First-principles data

When In4Bi (C2/m) is calculated with TM, the density of states within about 0.2 eV of the Fermi energy is 0.492 states/eV per atom.
When GdGa2 (P6/mmm) is calculated with PBEsol+SOC, the density of states within about 0.2 eV of the Fermi energy is 0.508 states/eV per atom, the maximum spin magnetic moment on a single atom is 6.800 μB and the magnitude of the largest atomic orbital magnetic moment is 0.038 μB.
We ran PBEsol on VW2Si6 (Immm) (+0.8% uniaxial strain along [100]) and found that its density of states within about 0.2 eV of the Fermi energy is 0.301 states/eV per atom, its strain energy is 0.664 meV/atom and its σ (uniaxial, tension positive) is 2.110 GPa.
When orthorhombic RuNiCu5Al (Pmm2) is calculated with SG4, the density of states within about 0.2 eV of the Fermi energy is 0.765 states/eV per atom.
When CoNi5 (P2/m) (+1.5% biaxial strain in the (100) plane, other dimensions held) is calculated with SOGGA11, the density of states within about 0.2 eV of the Fermi energy is 1.702 states/eV per atom, the spin polarization near the Fermi level is -78.30 %, the maximum spin magnetic moment on a single atom is 1.788 μB, the strain energy is 4.388 meV/atom and the mean in-plane stress σ∥ (positive = tensile) is 5.303 GPa.
When trigonal TiNi2Si6 (P-3m1) (-2% biaxial strain in the (0001) plane) is calculated with LDA, the density of states within about 0.2 eV of the Fermi energy is 0.389 states/eV per atom.
When hexagonal CaAuAs (P-6m2) is calculated with HSE06, the density of states within about 0.2 eV of the Fermi energy is 0.177 states/eV per atom and the average vF is 5.778 10⁵ m/s.
When cubic Sr2CoPO6 (Fm-3m) is calculated with PBEsol, the density of states within about 0.2 eV of the Fermi energy is 0.378 states/eV per atom, the spin polarization near the Fermi level is -99.94 %, the polycrystalline shear modulus in the Voigt-Reuss-Hill approximation is 95.05 GPa, the polycrystalline Young's modulus (Hill) is 241.7 GPa, the elastic stiffness c11 is 255.6 GPa and the elastic stiffness c12 is 136.9 GPa.
When tetragonal YTi2Al4 (I4/mmm) is calculated with PBEsol, the density of states within about 0.2 eV of the Fermi energy is 1.035 states/eV per atom.
We ran LDA on cubic MnCo2Pb (Fm-3m) (-0.75% uniaxial strain along [001]) and found that its density of states within about 0.2 eV of the Fermi energy is 0.373 states/eV per atom, its average vF is 5.101 10⁵ m/s, its spin polarization near the Fermi level is 64.79 % and its maximum spin magnetic moment on a single atom is 3.061 μB.
When TiNi2Si3 (R3m) is calculated with PBEsol, the density of states within about 0.2 eV of the Fermi energy is 0.302 states/eV per atom.
When cubic MnIr2Ge (Fm-3m) is calculated with r2SCAN, the density of states within about 0.2 eV of the Fermi energy is 0.307 states/eV per atom, the average vF is 5.131 10⁵ m/s, the spin polarization near the Fermi level is 95.36 % and the maximum spin magnetic moment on a single atom is 3.749 μB.
We ran PBEsol on D019 Fe3Ge (P63/mmc) (-3.6% biaxial strain in the (0001) plane) and found that its density of states within about 0.2 eV of the Fermi energy is 1.015 states/eV per atom, its spin polarization near the Fermi level is -4.77 %, its maximum spin magnetic moment on a single atom is 1.874 μB, its magnetocrystalline anisotropy energy (positive for an easy axis) is 0.086 meV/atom, its magnetocrystalline anisotropy constant K (K > 0 for an easy axis) is 1.262 MJ/m³ and its orbital magnetic moment μL of the most magnetic species is 0.046 μB. Experiment gives unstrained Fe3Ge (hexagonal kagome, Mn3Sn type, P63/mmc) an ordered moment of 2 μB (for Fe).
We ran r2SCAN+rVV10 on tetragonal Mg2Au5P2 (P4/mmm) (on the lattice of Mg2Pd5P2) and found that its density of states within about 0.2 eV of the Fermi energy is 0.199 states/eV per atom.
When tetragonal ZrMn2Zn3 (P4/mmm) is calculated with TM (remark: not the ground state), the density of states within about 0.2 eV of the Fermi energy is 0.577 states/eV per atom, the spin polarization near the Fermi level is -0.80 % and the maximum spin magnetic moment on a single atom is 3.218 μB.
We ran LAK on tetragonal TaRu (at 4 GPa) and found that its density of states within about 0.2 eV of the Fermi energy is 0.885 states/eV per atom and its average vF is 5.061 10⁵ m/s.
When rhombohedral BaSrRhGe (R3m) (-3% biaxial strain in the (0001) plane) is calculated with SCAN, the density of states within about 0.2 eV of the Fermi energy is 0.949 states/eV per atom.
When monoclinic AlGaN2 (P21/m) is calculated with vdW-DF-C09, the density of states within about 0.2 eV of the Fermi energy is 0.210 states/eV per atom.
We ran BLYP on tetragonal CaCuAsF (P4/nmm) (on the lattice of SrCuAsF) and found that its density of states within about 0.2 eV of the Fermi energy is 0.442 states/eV per atom.
We ran r2SCAN on 1T-palladium diselenide (-1% uniaxial strain along [1-100]) and found that its density of states within about 0.2 eV of the Fermi energy is 0.370 states/eV per atom, its average vF is 4.940 10⁵ m/s, its strain energy is 0.633 meV/atom and its σ (uniaxial, tension positive) is -0.980 GPa.
When tetragonal VCo6Ge (P4/mmm) is calculated with TASK (remark: doubtful), the density of states within about 0.2 eV of the Fermi energy is 1.087 states/eV per atom, the spin polarization near the Fermi level is -64.45 % and the maximum spin magnetic moment on a single atom is 1.790 μB.
When tetragonal VCr2Mn3 (P4/mmm) (+2.25% shear strain between [001] and [110]) is calculated with optB88-vdW, the density of states within about 0.2 eV of the Fermi energy is 1.357 states/eV per atom.
When rhombohedral ZnInF6 (R-3) (+2.4% uniaxial strain along [0001]) is calculated with MGGAC, the density of states within about 0.2 eV of the Fermi energy is 1.004 states/eV per atom.
We ran r2SCAN on orthorhombic IrRh2Co2Ni3 (Fmmm) and found that its density of states within about 0.2 eV of the Fermi energy is 0.897 states/eV per atom, its spin polarization near the Fermi level is -29.51 % and its maximum spin magnetic moment on a single atom is 2.060 μB.
When orthorhombic Mo3Rh4Ni (Cmm2) is calculated with LDA, the density of states within about 0.2 eV of the Fermi energy is 1.010 states/eV per atom.
We ran r2SCAN+rVV10 on trigonal HfVS3Te (P3m1) and found that its density of states within about 0.2 eV of the Fermi energy is 0.398 states/eV per atom, its spin polarization near the Fermi level is 76.19 % and its maximum spin magnetic moment on a single atom is 1.533 μB.
We ran MS-PBEl on rhombohedral Ag3InSnBi (R3) (+4.5% shear strain between [0001] and [1-100]) and found that its density of states within about 0.2 eV of the Fermi energy is 0.355 states/eV per atom.
We ran LDA (VWN) on tetragonal CoAu4Mg3 (I4/mmm) and found that its density of states within about 0.2 eV of the Fermi energy is 0.691 states/eV per atom, its spin polarization near the Fermi level is -56.47 % and its maximum spin magnetic moment on a single atom is 1.541 μB.
When cubic lead(II) sulfide (Pm-3m) is calculated with r2SCAN+D3(BJ), the density of states within about 0.2 eV of the Fermi energy is 0.246 states/eV per atom and the average vF is 4.250 10⁵ m/s.
When orthorhombic Ta3Pt (Cmmm) (at 8 GPa) is calculated with optB88-vdW, the density of states within about 0.2 eV of the Fermi energy is 0.931 states/eV per atom and the average vF is 4.085 10⁵ m/s.
When orthorhombic Sc3RhNi2Ge3 (Amm2) is calculated with r2SCAN, the density of states within about 0.2 eV of the Fermi energy is 0.461 states/eV per atom.
We ran HSE03 on tetragonal HfZrIr2Co2In2 (P-4m2) (-2.4% biaxial strain in the (001) plane) and found that its density of states within about 0.2 eV of the Fermi energy is 0.275 states/eV per atom, its spin polarization near the Fermi level is 79.83 % and its maximum spin magnetic moment on a single atom is 1.616 μB.